First-principles data

1. hexagonal Ge2Bi2Te5 (P-3m1), -2.4% biaxial strain in the (0001) plane: r2SCAN meta-GGA calculated energy band gap 0.54 eV
2. TiMoCo$_{4}$Ag$_{2}$ (P$\bar{4}$m2): PBEsol+DMFT calculated energy band gap 0.00 eV
3. MnHg$_{3}$Se$_{4}$ (P$\bar{4}$3m), spins antiparallel between neighbouring (110) planes: r2SCAN meta-GGA (remark: doubtful: so small a gap may close between the k-points) calculated energy band gap 0.05 eV
4. Ca3PdGa3Ge2 (P-62m): r2SCAN meta-GGA calculated energy band gap 0.00 eV
5. Ti$_{4}$AlGeC$_{2}$ (P$\bar{6}$m2): mBEEF calculated energy band gap 0.00 eV
6. C3H5N3O8 (Cmc21), -1.5% biaxial strain in the (001) plane, other dimensions held: rVV10 calculated energy band gap 3.42 eV
7. FeCo$_{10}$Ni (Pmm2), under an applied pressure of 10 GPa: HSEsol calculated energy band gap 0.00 eV
8. C$_{4}$N$_{5}$Se$_{3}$ (P$\bar{1}$), +1% (001) biaxial strain: rVV10 calculated energy band gap 0.00 eV
9. beta-quartz-type AlPO$_{4}$, -1% (0001) biaxial strain: r2SCAN+rVV10 calculated energy band gap 6.13 eV; vs experiment: unstrained AlPO4 (phase not stated): optical gap = 8.1 eV
10. RbCdCO3H (P-6m2): DFT (PBEsol) calculated energy band gap 0.93 eV
11. GaAl$_{4}$BP$_{6}$ (Cm), uniaxial strain ε = +3% along [010]: DFT-LDA calculated energy band gap 0.95 eV
12. Al$_{4}$SiC$_{4}$ (P6$_{3}$mc), -3% (0001) biaxial strain: WC calculated energy band gap 0.90 eV; vs experiment: unstrained Al4SiC4 (hexagonal wurtzite-type Al4SiC4, P63mc): band gap = 2.5 eV (phase modulated spectroscopic ellipsometry)
13. Ge$_{3}$STe$_{2}$ (Cm): HSE06 hybrid DFT calculated energy band gap 0.82 eV
14. HfFe$_{2}$ (Fd$\bar{3}$m), lattice fixed to that of HfMo$_{2}$: WC calculated energy band gap 0.00 eV
15. Ti$_{2}$Nb$_{2}$CN (P3m1): MS2 calculated energy band gap 0.00 eV
16. CrO3Si (Pmma), spins 120° spiral: DFT-LDA (remark: doubtful: it relaxed to a cell whose proportions differ from the given one's by over 8%) calculated energy band gap 1.09 eV